Simulation summary

When As$_{2}$BaTl$_{2}$ [R-3m] is calculated with PET-OMat-S (machine-learned potential), the K$_{0}$ is 31 GPa.

We ran DFT-HSE06 on IrMo$_{2}$Zn [P4/mmm] (fixed Fe$_{2}$IrZn cell) and found that its softest optical mode frequency at q = 0 (negative if unstable) is 119.2 1/cm.

We ran DFT-r2SCAN on Mg$_{3}$MnSe$_{2}$Te$_{2}$ [R3m] (remark: not the ground state; doubtful) and found that its conduction-band effective mass is 1.98 mₑ.

When Be$_{2}$BiGe$_{2}$P$_{3}$ [C2] is calculated with PET-OMat-S (machine-learned potential), the softest optical mode frequency at q = 0 (negative if unstable) is 90.96 1/cm.

When Be$_{2}$MgS$_{3}$ [Cc] is calculated with PET-OMAD-S (machine-learned potential) (remark: without LO-TO splitting), the highest phonon wavenumber at q = 0 (without LO–TO splitting) is 560 1/cm.

When Ba3NP [P63/mmc] is calculated with DFT-r2SCAN, the mean atomic volume is 29.6 A^3/atom.

When CoGeIrMn [F-43m] (under 9 GPa) is calculated with DFT-r2SCAN, the net magnetization is 1.25 Bohr magnetons per atom.

We ran DFT (LDA) on HfRu$_{2}$Ti [P4/mmm] (remark: doubtful) and found that its average electron speed at the Fermi level is 7.038 10⁵ m/s.

We ran DFT-r2SCAN on Mo$_{3}$PdSe$_{8}$ [R-3] and found that its K$_{0}$ is 100 GPa.

When Cl$_{4}$La$_{4}$SSe$_{3}$ [Pm] is calculated with DFT-PBEsol (remark: doubtful), the low-frequency dielectric constant is 18.9.

We ran AM05 on Al$_{4}$AsGaSb$_{4}$ [R3m] (remark: doubtful: it includes the strain energy of another functional's geometry) and found that its ΔH$_{f}$ is -0.14 eV atom⁻¹.

We ran DFT-HSE06 on cubic NZr (-0.8% isotropic strain within the (111) plane) and found that its density of states within about 0.2 eV of the Fermi energy is 0.278 states/eV per atom, its average electron speed at the Fermi level is 11.82 10⁵ m/s, its strain energy is 1.820 meV per atom and its average in-plane normal stress (+ tensile, − compressive) is -3.397 GPa.

We ran DFT-PBEsol on Ga$_{2}$Ni$_{3}$Y [Cmmm] and found that its mean atomic volume is 14.3 A^3/atom. Measurements on Ga2Ni3Y (P6/mmm) find a volume of 14.99 Å³/atom (diffraction).

When Ba$_{4}$Cl$_{3}$H$_{4}$I [I4mm] is calculated with DFT-PBEsol, the low-frequency dielectric constant is 10.6.

We ran PET-MAD-S 1.6 (machine-learned potential) on Cl$_{2}$Cs$_{2}$I$_{4}$Te [I4/mmm] and found that its ω$_{max}$(Γ) of the simulation cell is 244.3 1/cm.

We ran DFT-HSE06 on Ir$_{3}$Ru$_{3}$W$_{2}$ [Amm2] and found that its density of states within about 0.2 eV of the Fermi energy is 0.308 states/eV per atom.

We ran rev-vdW-DF2 on Ag$_{4}$BaSb$_{2}$ [R-3m] and found that its ΔH$_{f}$ is -0.33 eV atom⁻¹.

We ran DFT-PBEsol on Cu$_{2}$PdPt$_{5}$ [I4/mmm] and found that its speed of sound (longitudinal, polycrystalline) is 4.384 km/s, its v$_{t}$ (polycrystal) is 2.013 km/s and its elastic Debye temperature θ$_{D}$ is 279.8 K.

When As$_{3}$PRu$_{2}$ [Pm] is calculated with PET-OMAD-S (machine-learned potential), the mean atomic volume is 16.0 A^3/atom.

We ran MACE-MPA-0 (machine-learned potential) on Hf$_{3}$Pd$_{2}$Ti [P4mm] ((001) in-plane biaxial strain of -2.4%, no out-of-plane cell relaxation) and found that its softest optical mode frequency at q = 0 (negative if unstable) is 64.00 1/cm.

When Rh$_{2}$TiZn [Fm-3m] is calculated with DFT-PBEsol, the mean atomic volume is 13.6 A^3/atom.

We ran DFT-HSE06 on Ca4Sn2TeSe5 [C2/m] and found that its avg. distance from Te to its 6 NNs is 3.112 angstrom and its avg. distance from Se to its 6 NNs is 3.019 angstrom.

We ran DFT-HSE06 on WC-type SeZr [P-6m2] and found that its calculated energy gap is 0.00 eV.

We ran DFT (LDA) on TaPtGa [F-43m] (-2% uniaxial strain along [110]) and found that its calculated energy gap is 0.67 eV.